DFT results

Compound; Symmetry; Case; Functional; Calculated band gap E_g [eV]; expt.
CdSnO2; P21/m; on the lattice of MgSnO2; vdW-DF-cx; 0.4; -
KYS2; R-3m; +3% biaxial strain in the (0001) plane; GW (G0W0@PBE); 4.0; KYS2 (R-3m): band gap = 4.01 eV (doped, band edge in photoluminescence excitation)
AlScN2; Cm; -; r²SCAN0; 4.9; -
Re2Pt2SeTe7; P3m1; -; LDA; 0.0; -
stishovite (SiO2); P42/mnm; -; HSE06@PBE; 7.7; optical gap = 8.75 eV (single crystal, 290 K, optical absorption threshold)
Sn2GeSi; R3m; +3.6% biaxial strain in the (0001) plane; PBE0; 0.8; -
Ga4Al3As7; R3m; R3m order with 14% unlike pairs; PBEsol; 0.8; -
Cu6SnGe; Pmm2; +0.8% uniaxial strain along [010]; PBE; 0.0; -
Ti3NbHf2C6; C2/m; -3.6% biaxial strain in the (001) plane; PBEsol; 0.0; -
HfZr2SiO8; Cmmm; -; AM05; 2.3; -
CSiO4; I41md; +2.4% uniaxial strain along [110], other dimensions held; PBEsol+D3; 4.5; -
Nb3Ti4ZrN8; R3m; -; MS2; 0.0; -